DFT results

formula	symmetry	case	measured	theory	result
Al3B2P4O16(PO4)	I-4	-	-	DFT (r2SCAN)	computed band gap 6.90 eV
KMn2FeS4	P2/c	-	-	DFT (r2SCAN)	computed band gap 1.15 eV
Y3RhIr2Sn3	P-62m	non-spin-polarized	-	DFT (r2SCAN)	volume 21.0 Å³/atom
ordered TlHg0.5Zn0.5F3	R-3	gap: HSE06, wavelength: 589, thickness: 500	-	an independent-particle absorption spectrum (r2SCAN, shifted to HSE06's gap)	Abbe number 30.0
KFe2OF5	Immm	-	-	r2SCAN+U	net magnetic moment 0.00 μB/atom
nickel chromate	Cmcm	-	volume 11.57 Å³/atom (diffraction)	r2SCAN+rVV10	volume 11.1 Å³/atom
Sr2Fe(CN)2	Amm2	-	-	DFT (r2SCAN)	largest atomic moment 2.06 μB; magnetisation 0.00 T; size of the spin polarisation at Fermi level 0.0 %; lead of parallel spins over the best other order -54.5 meV per magnetic atom
kesterite Na2ZnSnS4	-	-	band gap 3.1 eV (tetragonal)	hybrid DFT (HSE06)	computed band gap 3.13 eV